## Ni$_{3}$Pd$_{2}$RuFe$_{2}$ in No. 25, +0.75% biaxial strain in the (010) plane
PW91 results
density of states within about 0.2 eV of the Fermi energy: 0.951 states/eV per atom
spin polarization near the Fermi level: -18.90 %
largest single-site spin moment (m$_{max}$): 3.102 Bohr magnetons

## Hf$_{2}$S$_{3}$Se, 2D sheet, +1.5% uniaxial strain in its plane, at right angles to a shortest lattice vector
RPBE results
calculated E$_{g}$ (direct): 1.155 eV

## LiCl in P63mc, -0.8% biaxial strain in the (0001) plane
MACE-MPA-0 (machine-learned potential) results
volume: 21.4 Å^3/atom
expt.: unstrained LiCl (Fm-3m): volume = 17.00 Å³/atom (diffraction)

## hexagonal yttrium sesquioxide in No. 164, +1% biaxial strain in the (11-20) plane
DFT (PBEsol) results
total (electronic + ionic) dielectric constant: 20.2
expt.: unstrained Y2O3 (cubic, Ia-3): static permittivity = 15

## Fe$_{2}$BiLaO$_{6}$ in No. 146, -1.6% biaxial strain in the (0001) plane
HSE06 hybrid DFT results
largest single-site spin moment (m$_{max}$): 4.027 Bohr magnetons

## MoRuSe2Te2 in P2/m, at 4 GPa
DFT (PBE) results
maximum first-shell Te–neighbour separation r$_{max}$: 2.850 Å
volumetric change: -3.736 %

## SnCuBaTe$_{4}$ in No. 82
PET-OMat-S (machine-learned potential) results
formation energy per atom: -0.52 eV atom⁻¹

## Ni$_{4}$Pd$_{3}$Pt$_{2}$Fe$_{3}$ in No. 10
DFT (PBEsol) results
density of states within about 0.4 eV of the Fermi energy: 0.911 states/eV per atom
spin polarization near the Fermi level: -52.61 %
largest single-site spin moment (m$_{max}$): 3.096 Bohr magnetons

## fcc elemental tantalum
PET-OMat-S (machine-learned potential) results
volume: 18.9 Å^3/atom
expt.: Ta (P-421m): volume = 18.44 Å³/atom (295 K, diffraction)

## rock-salt titanium(III) nitride, -4.5% biaxial strain in the (001) plane, other dimensions held
MEAM (force field) results
remark: without LO-TO splitting
ω$_{max}$(Γ): 590 cm^-1

## HfSi7C8 in P3m1
HSE06@PBE results
calculated E$_{g}$: 1.80 eV

## Ni$_{2}$PdPtSi$_{4}$ in No. 6, +1.5% uniaxial strain along [010]
DFT (PBEsol) results
maximum first-shell Si–neighbour separation r$_{max}$: 2.751 Å
mean lateral strain ε$_{lat}$: -0.572 %

## Sr3TiO5 in I4/mcm
LDA+U results
calculated E$_{g}$ (direct): 2.803 eV

## La$_{4}$SbBi$_{3}$ in No. 221
PET-MAD-S 1.6 (machine-learned potential) results
formation energy per atom: -1.34 eV atom⁻¹

## HfSnO$_{3}$ in No. 221, at 3 GPa
DFT (PBEsol) results
remark: without LO-TO splitting
ω$_{max}$(Γ): 618 cm^-1

## Ni$_{5}$RhFe$_{2}$ in No. 47
SevenNet-0 (machine-learned potential) results
softest optical mode frequency at q = 0 (negative if unstable): 115.7 cm^-1